First-principles data

Formula; Space group; Theory; Remark; Volume [Å³/atom]; observed
TlAuI6; C2/m; MACE-MPA-0 (machine-learned potential); -; 46.7; -
CsIBrF; I4/mmm; HSE06; -; 37.0; -
KClF2; R-3m; r2SCAN+D3(BJ)-ATM; -; 22.5; -
SrCaPd6Ga; No. 8; r2SCAN; -; 18.6; -
rock-salt SrSe; -; LDA; -; 28.7; volume 30.23 Å³/atom (diffraction)
AuCu; No. 141; PBEsol; -; 14.3; AuCu (P4/mmm): volume 14.39 Å³/atom (diffraction)
Nb6Mo5Rh; No. 71; PET-OMat-S (machine-learned potential); -; 16.8; -
Nb3VW3; No. 8; PET-MAD-S 1.6 (machine-learned potential); -; 16.6; -
Cd3Hg4STe6; No. 8; PBEsol; -; 32.8; -
BaV2MoO8; C2/m; SevenNet-0 (machine-learned potential); -; 17.0; -
LaLu2NbO7; Cmcm; r2SCAN; doubtful: the cell isn't fully relaxed; 13.4; -
Hf2Cu2SnSiAsP; No. 24; PBEsol; -; 16.1; -
GdZnPO; R-3m; PBEsol; -; 16.4; -
Ga3N2P; No. 156; PBEsol; -; 14.0; -
InGaSeTe; No. 156; PET-MAD-S 1.6+D3(BJ) (machine-learned potential); -; 29.4; -
CrGa2Sb2; No. 72; PET-OMat-S (machine-learned potential); -; 21.2; -